Calculated properties

crystal; symmetry; functional; mean atomic volume [Å^3/atom]; expt.
La2Ta3Nb3O18; P-6; r2SCAN; 18; -
La9C48O8; R-3m; r²SCAN+rVV10; 12; -
Nb13VAlB30; P-6m2; r2SCAN; 9; -
WFeAl2Si2; F222; r2SCAN; 13; -
MgAl3SnN5; P21; r2SCAN; 12; -
La2Zr2O7; Fd-3m; r2SCAN; 14; volume = 14.35 Å³/atom (diffraction)
Zn4GaAl5S12; P1; HSE06; 22; -
La5Ni6MoN18; Cm; r2SCAN; 16; -